Computed values

DFT-PBEsol predicts that hexagonal tungsten carbide has a density of states N(E) averaged over approximately E_F ± 0.2 eV of 0.145 states/eV per atom, a Voigt–Reuss–Hill shear modulus of 295.3 GPa, an E_VRH of 714.4 GPa, a C11 of 736.1 GPa, a C12 of 244.7 GPa and a C13 of 190.0 GPa. In experiments on WC (P-6m2), the shear modulus is 265 GPa, the Young's modulus is 708.04 GPa (hexagonal, 293 K), the C11 is 720 GPa (single crystal), the C12 is 254 GPa (single crystal, ultrasonic pulse-echo) and the C13 is 267 GPa (single crystal). r²SCAN+rVV10 predicts that ReS3TeW (space group P3m1, No. 156) has a density of states N(E) averaged over approximately E_F ± 0.2 eV of 0.388 states/eV per atom. TPSS predicts that CoRu (space group Pm-3m, No. 221) has a density of states N(E) averaged over approximately E_F ± 0.2 eV of 1.533 states/eV per atom, a ⟨v_F⟩ of 3.564 10⁵ m/s, a spin polarization P close to the Fermi level of -34.62 % and a largest single-site spin moment (m_max) of 1.465 μB. optB88-vdW gives ZrSnTe4 (space group P2/m) (remark: doubtful) a density of states N(E) averaged over approximately E_F ± 0.2 eV of 0.519 states/eV per atom. DFT-PBEsol gives bismuth (Bi) (space group P4/nmm, No. 129) a density of states N(E) averaged over approximately E_F ± 0.2 eV of 0.564 states/eV per atom. vdW-DF-cx predicts that BiO6Ru2Ti (space group R3, No. 146) ((11-20) biaxial strain, ε = +2%) has a density of states N(E) averaged over approximately E_F ± 0.2 eV of 0.524 states/eV per atom, a spin polarization P close to the Fermi level of -46.70 % and a largest single-site spin moment (m_max) of 0.424 μB. rVV10 predicts that SnCdSeTe (space group R3m) has a density of states N(E) averaged over approximately E_F ± 0.2 eV of 0.147 states/eV per atom and a ⟨v_F⟩ of 4.691 10⁵ m/s. DFT (LDA) gives PtPd2NiSi4 (space group Pm) (+0.75% biaxial strain in the (001) plane) a density of states N(E) averaged over approximately E_F ± 0.2 eV of 0.281 states/eV per atom, a strain energy of 1.268 meV atom⁻¹ and a mean in-plane stress (negative in compression) of 1.936 GPa.